Computed values

rVV10 run on triclinic rubrene (C42H28) (remark: doubtful: the cell isn't fully relaxed) finished: volume = 9 Å³/atom; vs measured: volume 9.76 Å³/atom (173 K, diffraction)
DFT-PBEsol run on Cu2ZnSnS3Se (space group Cc) finished: volume = 20 Å³/atom
SevenNet-0+D3(BJ) (machine-learned potential) run on Al2TiO5 (space group Pnnm) finished: volume = 12 Å³/atom
MACE-MPA-0 (machine-learned potential) run on G-phase MnAl12 finished: volume = 16 Å³/atom
DFT-PBEsol run on VZnHgGa (space group Pmmm) finished: volume = 15 Å³/atom
DFT-PBEsol run on Ge5Si10C (space group P3m1), biaxially strained by +2% in the (0001) plane finished: volume = 20 Å³/atom
DFT-PBEsol run on silicon carbide (space group P3m1), uniaxial strain ∥ [1-100]: -1% finished: volume = 10 Å³/atom; vs measured: unstrained SiC (24-layer polytype, R3m): volume 10.37 Å³/atom (diffraction)
WC run on TaW2Ag (space group Fm-3m) finished: volume = 16 Å³/atom
mBEEF run on ScAgSe2 (space group P-3m1) finished: volume = 22 Å³/atom
OFR2 run on Hf3B2 (space group P4/mbm) finished: volume = 14 Å³/atom
DFT-r2SCAN run on GeMg3O4 (space group R-3m) finished: volume = 10 Å³/atom
TM run on Bi2Ge2O7 (space group Fd-3m) finished: volume = 12 Å³/atom
HSE06+D3 run on C3H9ClSi (space group P21/m) finished: volume = 11 Å³/atom; vs measured: volume 11.72 Å³/atom (157 K, diffraction)
BEEF-vdW run on CoTi2Te4 (space group C2/m) finished: volume = 23 Å³/atom
sX-LDA run on Pb2ZnO3 (space group P-3m1) finished: volume = 14 Å³/atom
DFT-r2SCAN run on MoRu2Ni (space group P4/mmm), +0.8% uniaxial strain along [100] finished: volume = 13 Å³/atom